First-principles data

formula & symmetry & theory & formation energy [eV per atom] & experiment \\
\hline
Si2ON2 & Cmc21 & r2SCAN meta-GGA & -1.8 & formation enthalpy -888 kJ/mol (powder, 298.15 K, Knudsen-cell mass spectrometry) \\
Ga2Al5 & P-3m1 & r2SCAN meta-GGA & 0.0 & - \\
rhombohedral Ta3C2S2 & R-3m & vdW-DF3-opt2 & -0.9 & - \\
cubic Nb6InSb & Pm-3 & r2SCAN meta-GGA & -0.2 & - \\